{"formula": "rhombohedral CaCs₄I₆", "sg": "No. 167", "xc": "r²SCAN+rVV10", "K0 [GPa]": 12}
{"formula": "orthorhombic CuPtBa₂", "sg": "No. 38", "xc": "r2SCAN", "K0 [GPa]": 30}
{"formula": "2H-silver gallium oxide", "sg": "No. 194", "xc": "r²SCAN+U+rVV10", "K0 [GPa]": 166, "expt.": "AgGaO2 (3-layer polytype, R-3m): bulk modulus = 169 GPa (powder, synchrotron XRD to 9.7 GPa)"}
{"formula": "triclinic PdSb₇Te₁₆F₄₈", "sg": "No. 1", "xc": "r²SCAN+rVV10", "K0 [GPa]": 23}
{"formula": "cubic Ga₃Na₃Te₂O₁₂", "sg": "No. 230", "xc": "r2SCAN", "K0 [GPa]": 114}
{"formula": "Ga2S3", "sg": "P-3m1", "xc": "r²SCAN+rVV10", "K0 [GPa]": 45, "expt.": "Ga2S3 (Cc): bulk modulus = 47 GPa (powder, high-pressure X-ray diffraction)"}
{"formula": "SmTaB4", "sg": "P6/mmm", "xc": "r²SCAN+rVV10", "K0 [GPa]": 229}
{"formula": "tetragonal Zn₈Ni₄La", "sg": "No. 139", "xc": "r2SCAN", "K0 [GPa]": 116}
{"formula": "orthorhombic Zr₄BN", "sg": "No. 74", "xc": "r2SCAN", "K0 [GPa]": 125}
{"formula": "zircon-type yttrium orthovanadate", "xc": "r2SCAN", "K0 [GPa]": 139, "expt.": "bulk modulus = 138 GPa"}
{"formula": "tetragonal Ni₅AsSe₂", "sg": "No. 139", "xc": "r2SCAN", "K0 [GPa]": 36}
{"formula": "Ni5(PO4)4", "sg": "P-1", "xc": "r2SCAN", "K0 [GPa]": 91}